Simulation summary

FeGa3 (space group P4_2/mnm) was studied in PET-OMat-S (machine-learned potential), where its volume equals 16.1 Å³ per atom. Experiment gives it a volume of 16.07 Å³/atom (diffraction). Within LDA, a 2D slab of Bi2Sb2SeTe5 is found to have a VBM depth below vacuum of 5.37 eV. The (010) face of o-ZrRuP (thickness t = 7.7 Å) was studied in GGA-PBEsol, where its specific surface energy equals 2.62 J m⁻². A 2D slab of AlScO3 (space group P3m1) (4 ML) was studied in PBE+D3(BJ) (remark: doubtful), where its electron work function equals 8.76 eV. A 2D slab of α-SnO (2 ML) was studied in LDA, where its electron affinity (EA) equals 3.77 eV. Experiment gives SnO (P4/nmm) an electron affinity of 3.8 eV (printed film about 4 nm thick, UPS). Within GGA-PBE, a thin film exposing the (111) face of Pt (approximately 12 Å thick, with Al on the outermost Pt sites) is found to have a mean nearest-neighbour (NN) spacing of 2.650 angstrom, a thickness between the outermost atoms of 8.916 angstrom and a distance from a substituted site to the nearest host atom in the film of 2.611 angstrom. Within GGA-PBEsol, the (100) face of Ga2Ta3 (space group P4/mbm) (thickness t = 6.8 Å) is found to have a mean nearest-neighbour (NN) spacing of 2.595 angstrom, a separation of the film's two opposite outermost atomic planes of 5.621 angstrom and a closest atom–atom distance of 2.553 angstrom. The (100) surface of HfNb3N4 (space group Imm2) (7.5 Å film) was studied in GGA-PBE, where its mean nearest-neighbour (NN) spacing equals 2.113 angstrom, its separation of the film's two opposite outermost atomic planes equals 6.052 angstrom and its closest atom–atom distance equals 2.007 angstrom. In2GaAlSb4 (space group Cm) was studied in GGA-PBE (remark: without LO-TO splitting), where its highest Γ-point phonon frequency equals 293 cm^-1. Within GGA-PBE, InGa2Al2Sb4As (space group Cm) is found to have a volume of 29.8 Å³ per atom. Within GGA-PBE, the (0001) surface of Mg3Sn (space group P63/mmc) (7.7 Å film) is found to have an electronic density of states near the Fermi level (within about 0.2 eV) of 0.558 states/eV per atom. A neutral Ge vacancy in Mg4SiGe (space group P4/mmm) (24-atom cell, from the pure elements) was studied in LAK (remark: doubtful: it includes the strain energy of another functional's geometry), where its E_form equals 2.71 eV. Within GGA-PBE, KAu4SnGe (space group Ima2) is found to have a mean bond length at the Ge site for 8-fold coordination of 2.874 angstrom. The (010) face of Bi2Sb2S3Te3 (space group Cm) (thickness t = 6.2 Å) was studied in GGA-PBEsol (remark: doubtful: the cell's symmetry or starting geometry may have kept it from a lower structure), where its electron affinity (EA) equals 4.59 eV. Within WC, a 2D slab of CdCl2 (space group R-3m) (2 ML) is found to have an electron affinity (EA) of 4.32 eV. A neutral Mg monovacancy (site 2 of 3) in Mg3CdZn2Se6 (space group P3m1) (36 atoms/cell) was studied in optB88-vdW (remark: doubtful: the moment doesn't fit the electron count, so bands are partly filled on this k-mesh), where its net spin magnetisation per cell equals 1.556 μ_B and its largest single-site spin moment (m_max) equals 0.422 μ_B. HfSSe (space group P2/m) was studied in GGA-PBEsol, where its computed band-gap energy equals 0.30 eV. A thin film exposing the (110) face of AlCu (approximately 14 Å thick, with In on the outermost Al sites) was studied in LDA (remark: doubtful), where its electronic density of states near the Fermi level (within about 0.2 eV) equals 0.291 states/eV per atom. AlGa2BNP3 (space group Pm) was studied in GGA-PBEsol (remark: doubtful), where its elastic Debye temperature θD equals 579.5 K. The (11-20) face of Mo2C (space group P-3m1) (thickness t = 7.7 Å) was studied in PET-MAD-S 1.6 (machine-learned potential), where its specific surface energy equals 3.13 J m⁻². Cl substituting for S (next to 3 Ta) in TaWS2Se2 (space group P3m1) (1 in 8) was studied in PBE+D3(BJ), where its electronic density of states near the Fermi level (within about 0.4 eV) equals 0.259 states/eV per atom. The (100) face of rutile GeO2 (thickness t = 11.1 Å) was studied in HSE06@PBE, where its computed direct band gap equals 3.838 eV. Experimentally, bulk GeO2 (rutile, P42/mnm) has a band gap of 4.68 eV. Within GGA-PBE, Si6Ge3CSn2 (space group Cm) is found to have a formation energy from the elements of 0.27 eV per atom. The (100) face of Pt2GeSi (space group Pmn2_1) (thickness t = 7.3 Å) was studied in PET-OMat-S (machine-learned potential), where its specific surface energy equals 1.18 J m⁻².